First-principles data

Task: estimate the DFT-PBEsol result for tetragonal Al2SiS in I-42d, no. 122.
Answer: V/N 22 Å^3/atom

Task: estimate the r2SCAN+D3(BJ) result for orthorhombic MgB2C2 in Pnnm, no. 58.
Answer: V/N 9 Å^3/atom

Q: What does DFT-PBEsol give for rhombohedral W3PN2 in R32, no. 155?
A: The V/N is 12 Å^3/atom.

Task: estimate the DFT-PBEsol result for In2ScAg2Pd in I4/mmm.
Answer: V/N 19 Å^3/atom

Task: estimate the DFT-PBEsol result for Sn5GeSi2C4 in P1.
Answer: V/N 18 Å^3/atom

Q: What does DFT-r2SCAN give for orthorhombic Y4Ni3Ga in Pmm2, no. 25?
A: The V/N is 21 Å^3/atom.

Task: estimate the PET-OMat-S (machine-learned potential) result for tetragonal YCo2Ge2 in I4/mmm, no. 139.
Answer: V/N 16 Å^3/atom

Q: What does AM05 give for cubic BaSrTiRuO6 in F-43m, no. 216?
A: The V/N is 12 Å^3/atom.

Task: estimate the DFT-r2SCAN result for MgCd2SSe2 in Imm2.
Answer: V/N 27 Å^3/atom

Q: What does DFT-r2SCAN give for monoclinic Pb6Sn2Te5S3 in Cm, no. 8?
A: The V/N is 32 Å^3/atom.

Q: What does DFT-r2SCAN give for orthorhombic Y2Cu2Ga in Cmmm, no. 65?
A: The V/N is 20 Å^3/atom.

In the lab, TiFe2Ga (Fm-3m) shows a volume of 12.54 Å³/atom (diffraction).
Q: What does DFT-PBEsol give for TiFe2Ga in Fm-3m?
A: The V/N is 12 Å^3/atom.